- hafnon (HfSiO4): HSE computed direct band gap 7.643 eV
- Sc2SbTe (space group #123): PET-OMAD-S (machine-learned potential) (remark: without LO-TO splitting) highest phonon wavenumber at q = 0 (without LO–TO splitting) 230 1/cm
- Be3Zn3S5Se (space group #156), (0001) in-plane biaxial strain of -1%: B1WC computed direct band gap 3.200 eV
- Ni3InSn2 (space group #191), (0001) in-plane biaxial strain of +3%: r²SCAN average volume per atom 18 Å³/atom
- hexagonal TiB2, (10-10) in-plane biaxial strain of +2.4%: r²SCAN lowest optical-branch frequency at the BZ center (negative for an imaginary mode) 471.8 1/cm
- Al2Se5 (space group C2/m): HSE06+D3(BJ) heat of formation -0.7 eV atom⁻¹
- HfZr2TiO8 (space group #6), (001) in-plane biaxial strain of +3%: GW (G0W0 from PBE) computed direct band gap 5.717 eV
- Na2AgCuTe2 (space group P-6m2): GGA-PBEsol average volume per atom 25 Å³/atom
- Ta2W2Nb (space group #107): PET-OMAD-S (machine-learned potential) bulk modulus B 208 GPa
- Nb3Mo4 (space group R-3m): SCAN (remark: doubtful: it includes the strain energy of another functional's geometry) heat of formation -0.1 eV atom⁻¹
- C4N6 (space group Cmce): HSE06+D3(BJ) computed energy gap 3.1 eV
- CuHg2GaTe4 (space group #8): r²SCAN mean distance d_avg of the 4 nearest atoms from the Ga site 2.705 Å
- AlGa2PAs2 (space group #119): SevenNet-l3i5 (machine-learned potential) average volume per atom 23 Å³/atom
- NbO2F (space group #9): r²SCAN+D3(BJ) computed energy gap 2.9 eV [measured: NbO2F (alloy, Pm-3m): band gap 3.1 eV (diffuse reflectance)]
- Ca4N2ClI (space group #166), (11-20) in-plane biaxial strain of -2.4%: DD-RSH-CAM+SOC computed direct band gap 4.026 eV
- Pd2AuIn4 (space group C2/m), +4.5% shear strain between [010] and [001]: r²SCAN computed energy gap 0.0 eV
- CuYIn (space group #194): PET-OMAD-S (machine-learned potential) (remark: without LO-TO splitting) highest phonon wavenumber at q = 0 (without LO–TO splitting) 190 1/cm
- SrZn2P2 (space group #164): HSE computed energy gap 1.5 eV [measured: band gap 1.7 eV (powder, diffuse reflectance)]
- Ru5Al2 (space group R-3m): HSE computed energy gap 0.0 eV
- Ga3B2As5 (space group #119): r²SCAN+rVV10 computed direct band gap 0.432 eV
- GaAl5N5P (space group #156): MACE-MPA-0 (machine-learned potential) heat of formation -1.1 eV atom⁻¹
- InAl2NP2 (space group Imm2): PET-OMat-S (machine-learned potential) lowest optical-branch frequency at the BZ center (negative for an imaginary mode) 117.3 1/cm, Tr(κ_L)/3 at 300 K 22.21 W/m-K, Tr(κ_L)/3 at 300 K with zero isotopic mass variance 22.27 W/m-K
- CaBi2S2O2 (space group Cm): TASK directionally averaged hole effective mass (harmonic mean) 1.217 m_0
- Cu2TiSTe2 (space group C2/m): r²SCAN volumetric mass density 5.836 g/cm3, average distance from each atom to its closest neighbor 2.444 Å, lattice parameter along the a axis 19.11 Å, lattice parameter b 3.892 Å, cell parameter along the c axis 7.133 Å, lattice parameter β (conventional cell) 97.36 degrees
- In3GaP2Sb2 (space group #160): SG4 D(E) averaged from about 0.2 eV below to about 0.2 eV above E_F 0.038 states/eV per atom
- La2NbAsO8 (space group #119): WC highest zone-center phonon frequency of the computed cell 871.7 1/cm, alloy formation enthalpy from the I41/amd parent compounds LaNbO4 and LaAsO4 -0.034 meV atom⁻¹
- ZrRhAl2 (space group #123): optB88-vdW lowest optical-branch frequency at the BZ center (negative for an imaginary mode) 120.1 1/cm
- CsRbMg2P2 (space group #99): MS-PBEl computed energy gap 1.9 eV
- SrMgAu2Ge2 (space group #164): PET-OMAD-S (machine-learned potential) stiffness matrix element C44 24.14 GPa, Poisson's ratio (Voigt–Reuss–Hill average) 0.310, polycrystalline P-wave velocity 3.574 km/s, transverse wave speed c_T in a polycrystalline solid 1.875 km/s, θ_D from elastic constants 228.0 K
- zinc-blende CdS (space group F-43m), +3% biaxial strain in the (111) plane: GGA-PBEsol computed direct band gap 0.806 eV [measured: unstrained CdS (cubic, F-43m): band gap 2.5 eV (direct)]
- ordered Cs0.75Rb0.25Br (space group #65): r²SCAN (remark: doubtful) directionally averaged hole effective mass (harmonic mean) 1.604 m_0
- YNbS4 (space group P2/c): r²SCAN+SOC average volume per atom 22 Å³/atom